Task: estimate the SevenNet-0 (machine-learned potential) result for Al5Sb3As2 in No. 8 (+2.25% biaxial strain in the (001) plane) (remark: without LO-TO splitting).
Answer: highest zone-center phonon 304 cm-1

Q: What does PET-OMat-S (machine-learned potential) give for BaMg2Cu2 in No. 139 (-1.5% uniaxial strain along [001]) (remark: without LO-TO splitting)?
A: The highest zone-center phonon is 227 cm-1.

Task: estimate the HSE06 result for Nb2W3Ta4 in P-3m1 (remark: without LO-TO splitting).
Answer: highest zone-center phonon 224 cm-1

Task: estimate the PBEsol result for NaBe4As3 in No. 123 (remark: without LO-TO splitting).
Answer: highest zone-center phonon 559 cm-1

Task: estimate the PBEsol result for CaAsH in P21/m (remark: without LO-TO splitting).
Answer: highest zone-center phonon 1843 cm-1

Q: What does PBEsol give for YGaAl3N5 in No. 44 (+1% biaxial strain in the (100) plane) (remark: without LO-TO splitting)?
A: The highest zone-center phonon is 762 cm-1.

Q: What does r2SCAN give for MgSiO3 in No. 161 (remark: without LO-TO splitting)?
A: The highest zone-center phonon is 859 cm-1.
In the lab, MgSiO3 (R-3) shows a highest zone-centre phonon of 802 cm⁻¹ (powder, 293 K, Raman spectroscopy).

Task: estimate the PET-OMat-S (machine-learned potential) result for Hf3SeS in No. 63 (remark: without LO-TO splitting).
Answer: highest zone-center phonon 271 cm-1

Q: What does r2SCAN give for CaWO4 in No. 13 (-0.8% biaxial strain in the (100) plane) (remark: without LO-TO splitting)?
A: The highest zone-center phonon is 913 cm-1.
As measured, unstrained CaWO4 (scheelite, I41/a) has a highest zone-centre phonon of 912 cm⁻¹ (quoted from earlier observation).

Q: What does r2SCAN give for BiAlPAs in Cc (remark: without LO-TO splitting)?
A: The highest zone-center phonon is 416 cm-1.

Task: estimate the PET-OMAD-S (machine-learned potential) result for GaAlPSb in No. 115 (remark: without LO-TO splitting).
Answer: highest zone-center phonon 388 cm-1

Q: What does AM05 give for PdNiSn in No. 129 (remark: without LO-TO splitting)?
A: The highest zone-center phonon is 240 cm-1.